HSE06 hybrid DFT run on B8 barium monoxide(112̄0), 3.7 Å thin film finished: surface energy = 0.31 J/m²
r²SCAN+rVV10 run on AlNbTi(112̄0) (P6₃/mmc), 9.2 Å thin film (remark: doubtful: it includes the strain energy of another functional's geometry) finished: surface energy = 2.47 J/m²
HSE06 hybrid DFT run on KNb3O8 (Cmcm) finished: theoretical widest gap near the Fermi level = 4.214 eV, theoretical gap between filled and empty levels = 4.214 eV [experiment: optical gap = 3.7 eV (at an unstated temperature, on a powder)]
PET-OMAD-S (machine-learned potential) run on HfInNb(110) (I4mm), 12.5 Å thin film finished: surface energy = 1.75 J/m²
HSE12 run on Ca₂Ni₃RhSb₄ (P4̄m2), neutral antimony vacancy (site 3 of 3), cell size N_atoms = 30 finished: density of states within about 0.4 eV of the Fermi level = 0.373 states/eV per atom
r2SCAN meta-GGA run on Mg₈SrZn₄ (I4/mmm), neutral nitrogen interstitial, cell size N_atoms = 52 finished: density of states within about 0.4 eV of the Fermi level = 0.368 states/eV per atom
HSE06 hybrid DFT run on RbIBr2 (C2/m) (remark: doubtful) finished: hole mass (harmonic mean over directions) = 1.465 m_e
DFT (PBEsol) run on CaO₄SnZn₂ (Pmm2) finished: theoretical band gap = 1.43 eV
DFT (PBEsol) run on Mo₆Se₈Sn Chevrel phase finished: density of states within about 0.4 eV of the Fermi level = 0.487 states/eV per atom
HSE06 hybrid DFT run on Ba₃Bi₄In₂, (010) surface slab, about 7 Å thick, orientation given in the ordered crystal's axes, with thallium in place of the outermost indium finished: theoretical band gap = 0.00 eV
HSE06 hybrid DFT run on Ir2CoAl4 (R-3m), neutral Al interstitial, 28-atom cell, from the pure elements (remark: doubtful: it includes the strain energy of another functional's geometry) finished: formation energy = -0.61 eV
BEEF-vdW run on Ag₂CSc₂, (112̄0) surface slab, about 10 Å thick, orientation given in the ordered crystal's axes, with hafnium in place of the outermost scandium finished: work function = 3.78 eV